crystal, space group, system, measured, functional, result
cubic Li3Sb, -, +1% uniaxial strain along [111], -, revTPSS, "energy relative to the unstrained cell -0.209 meV/atom; uniaxial stress, positive in tension 1.057 GPa"
AlB2-type ScB2, P6/mmm, -, volume 10.08 Å³/atom (diffraction), DFT (PBE), volume 10.0 Å³/atom
CdSb2O6, P-31m, on the lattice of PbSb2O6, "CdSb2O6 (P-31m): optical gap 3.48 eV (at an unstated temperature, from a diffuse-reflectance Tauc plot, on a powder)", AM05, computed band gap 0.76 eV
Sr4SeO3, Pm-3m, -, -, DFT (PBEsol), volume 20.9 Å³/atom